{"formula": "defect chalcopyrite HgGa2S4", "xc": "GW (G0W0 from PBE)", "calculated energy gap [eV]": 2.7, "experiment": "band gap 2.79 eV (300 K, data interpreted as indirect gap, unpolarized, optical measurements)"}
{"formula": "Y1 Zn2", "sg": "P6_3/mmc", "xc": "LAK", "calculated energy gap [eV]": 0.0}
{"formula": "Hf1 O4 Sn1", "sg": "P-4m2", "xc": "HSEsol", "calculated energy gap [eV]": 3.1}
{"formula": "Al1 Ga2 O6 Sc1", "sg": "Cm", "xc": "GGA-PBE", "calculated energy gap [eV]": 2.9}
{"formula": "Ge4 S7 Se1", "sg": "R3m", "xc": "HSEsol", "remark": "doubtful: the step to a band edge, which was taken from another method's bands, may not hold here", "calculated energy gap [eV]": 0.8}
{"formula": "Cs2AgBiCl6 double perovskite", "xc": "HSE06@PBE", "calculated energy gap [eV]": 2.9, "experiment": "band gap 2.77 eV (cubic double perovskite, powder, optical absorption)"}
{"formula": "Na8Ti3SnO12", "sg": "C2", "case": "at 2 GPa", "xc": "DFT-LDA", "calculated energy gap [eV]": 2.9}
{"formula": "TiZrO4", "sg": "Cmmm", "case": "on the lattice of HfZrO4", "xc": "HSE", "calculated energy gap [eV]": 3.3, "experiment": "unstrained TiZrO4 (alloy, Pbcn): band gap 3.65 eV (diffuse reflectance at room temperature)"}
{"formula": "alpha-SnSe", "case": "under +3.6% shear between [001] and [100]", "xc": "HSE06@PBE", "remark": "doubtful: the step to a band edge, which was taken from another method's bands, may not hold here", "calculated energy gap [eV]": 1.2, "experiment": "unstrained SnSe (B29, Pnma): band gap 0.88 eV"}
{"formula": "Ca2 Cd1 Ni1 O6", "sg": "P4/mmm", "case": "lattice fixed to that of Ca2MnNiO6", "xc": "RPBE", "calculated energy gap [eV]": 0.0}
{"formula": "Cs4TiGeCl12", "sg": "R-3m", "xc": "HSE", "calculated energy gap [eV]": 3.7}
{"formula": "Cd4 S1 Se2 Te1", "sg": "Pm", "case": "(001) biaxial strain, ε_∥ = +2%, ε_⊥ = 0", "xc": "HSE06@PBE", "calculated energy gap [eV]": 1.0}
{"formula": "monoclinic NiP2", "case": "under biaxial strain of +0.8% in the (100) plane", "xc": "GW (G0W0 from PBE)", "remark": "doubtful: the k-points may have missed a band edge, or a crossing of bands", "calculated energy gap [eV]": 0.6, "experiment": "unstrained NiP2 (monoclinic, C2/c): band gap 0.5 eV (polycrystal, thermal gap extrapolated to 0 K, resistivity vs temperature)"}
{"formula": "N11 Si6 Y3", "sg": "P4bm", "case": "under biaxial strain of -2.25% in the (110) plane", "xc": "HSE06@PBE", "calculated energy gap [eV]": 4.4}
{"formula": "ZrCuSi2", "sg": "P4/nmm", "case": "-3% biaxial strain in the (001) plane", "xc": "revPBE", "calculated energy gap [eV]": 0.0}
{"formula": "Al2 Ca1 O6 Zr1", "sg": "R32", "xc": "r²SCAN", "calculated energy gap [eV]": 4.2}